First-principles data

rVV10 predicts that GeNi$_{7}$ [Fm-3m] has a density of states within about 0.2 eV of the Fermi level of 1.310 states/eV per atom, a spin polarisation near the Fermi level of -62.25 % and a largest spin moment on one atom of 0.527 μB. N12 predicts that NSnTi$_{2}$ [P6$_{3}$/mmc] has a density of states within about 0.2 eV of the Fermi level of 0.732 states/eV per atom. rev-vdW-DF2 predicts that Cd$_{3}$SeTe$_{2}$ [P-3m1] has a density of states within about 0.2 eV of the Fermi level of 0.423 states/eV per atom, a shear modulus (Hill average) of 22.25 GPa, a Young's modulus (Hill average) of 58.77 GPa, a Poisson's ratio (Hill average) of 0.321, a longitudinal speed of sound in a polycrystal of 3.463 km/s and a transverse speed of sound in a polycrystal of 1.778 km/s. LDA (VWN) gives Co3Al2 [P4/mmm] (+1.5% biaxial strain in the (001) plane) a density of states within about 0.2 eV of the Fermi level of 0.766 states/eV per atom, a spin polarisation near the Fermi level of -41.25 % and a largest spin moment on one atom of 1.758 μB. PBEsol gives CCo$_{2}$MgRu [P4/mmm] (+3% biaxial strain parallel to (001), zero out-of-plane strain) a density of states within about 0.2 eV of the Fermi level of 0.977 states/eV per atom, a spin polarisation near the Fermi level of -74.12 %, a largest spin moment on one atom of 0.951 μB, a magnetocrystalline anisotropy (positive for an easy axis) of -0.087 meV/atom, a magnetocrystalline anisotropy per volume (positive for an easy axis) of -1.159 MJ/m³ and an orbital moment of the most magnetic element of 0.024 μB. MN15-L predicts that 1T-silicon ditelluride (-1.2% strain applied along the [1-100] axis) has a density of states within about 0.2 eV of the Fermi level of 0.334 states/eV per atom and a mean Fermi velocity of 4.783 10⁵ m/s. HSE06 predicts that MoCo4Al5 [P4/mmm] (-3% biaxial strain in the (100) plane) (remark: doubtful: the average over energy may be far from the value at the Fermi level itself, and can even change the other way) has a density of states within about 0.2 eV of the Fermi level of 0.231 states/eV per atom. vdW-DF-cx predicts that CuAl2-type iron hemiboride has a density of states within about 0.2 eV of the Fermi level of 0.784 states/eV per atom, a spin polarisation near the Fermi level of -20.49 % and a largest spin moment on one atom of 1.909 μB. When it is measured, the ordered moment is 1.9 μB (tetragonal CuAl2-type, for Fe).